Compound; Symmetry; System; Functional; Remark; Theoretical Eg [eV]; experiment
GaAs; -; (110) slab, d_slab = 16.3 Å; PBE0@PBE; -; 1.9; bulk GaAs (zincblende, F-43m): band gap = 1.5 eV
In2AsSb; P3m1; (11-20) slab, d_slab = 6.8 Å; revPBE+D3(BJ); -; 0.8; InAs0.50Sb0.50 (alloy, zinc blende, F-43m): band gap = 0.11 eV (film, 5 K, magneto-infrared transmission)
Ga2PAs; P3m1; (11-20) slab, d_slab = 7.8 Å; GLLB-SC; -; 2.6; bulk GaP0.5As0.5 (alloy, F-43m): band gap = 2.05 eV
FeCoNi; C2/m; (100) slab, d_slab = 6.0 Å; DFT-PBEsol; -; 0.0; -
Sn2S3Se; Pm; -; HSE06@PBE; -; 1.4; -
MoPAs; Cmc2_1; (010) slab, d_slab = 17.3 Å; DFT (r2SCAN); -; 0.0; -
LuF3; P-3m1; (11-20) slab, d_slab = 3.9 Å; hybrid DFT (HSE06); -; 9.6; -
SnSeTe; P3m1; (11-20) slab, d_slab = 4.1 Å; DFT (r2SCAN); -; 0.0; -
Al2NP; P3m1; (11-20) slab, d_slab = 5.2 Å; hybrid DFT (HSE06); -; 2.3; -
Cd4Se3Te; Amm2; -; HSE06@PBE; -; 0.9; -
GeSc2Te4; I-4m2; (100) slab, d_slab = 8.9 Å; DFT-PBE; -; 0.6; -
B31 NiSi; -; (100) slab, d_slab = 13.0 Å; vdW-DF-C09; -; 0.0; bulk NiSi (Pnma): band gap = 0 eV (a metal, no gap)
InCr3O4Cl4; Pmm2; -; r2SCANh; -; 2.9; -
MgZn3O4; Amm2; (010) slab, d_slab = 7.8 Å; DFT-PBEsol; doubtful: the gap is so narrow that the bands may be crossed or inverted; 0.1; Mg0.25Zn0.75O (alloy, wurtzite, P63mc): band gap = 3.8 eV (film, 300 K, optical absorption)
Sc4InN5; C2/m; -; DFT (LDA); -; 0.6; -
Ru3Co4; C2/m; -; DFT (LDA); -; 0.0; -
BeAlGaO4; P21/m; -; HSE06+D4; -; 5.1; -
FePdSi2; P2_1; -; DFT-PBE; -; 0.0; -
wurtzite CuCl; P63mc; -; hybrid DFT (HSE06); -; 2.4; CuCl (sphalerite, F-43m): band gap = 3.4 eV (4.2 K, direct)
FePt2Ni; Pmmm; -; RPBE; -; 0.0; -
NiAl; -; thin film exposing the (110) face, about 10 Å thick, with tin in place of the outermost aluminum; WC; -; 0.0; -
Al3GaP2As2; Fmm2; -; hybrid DFT (HSE06); -; 2.0; -
FePdSi4; R-3m; (11-20) slab, d_slab = 7.5 Å; DFT-PBEsol; -; 0.0; -
BC8 Sn; -; (110) slab, H-terminated 11.2 Å slab; DFT-PBEsol; -; 0.0; bulk Sn (α): band gap = 0.0 eV (300 K, direct)
In2AlAs3; I-4m2; (100) surface, 4.3 Å film; HSE06@PBE; -; 2.2; -
covellite CuS; -; (0001) slab, d_slab = 13.5 Å; DFT-PBEsol; -; 0.0; -
RuCu2; I4/mmm; (001) slab, d_slab = 11.6 Å; DFT-PBEsol; -; 0.0; -
LiAgTe; F-43m; (110) slab, d_slab = 6.9 Å; HSE06@PBE; -; 1.4; -
MgCdHgTe3; Imm2; (010) slab, d_slab = 4.6 Å; DFT (r2SCAN); -; 1.9; -
MoWCr2Si8; P-1; -; DFT-PBE; -; 0.0; -
NbMo; Cmmm; (010) slab, d_slab = 6.9 Å; DFT (r2SCAN); -; 0.0; -
Ge2ScBiSb2Te8; R3m; -; hybrid DFT (HSE06); -; 0.4; -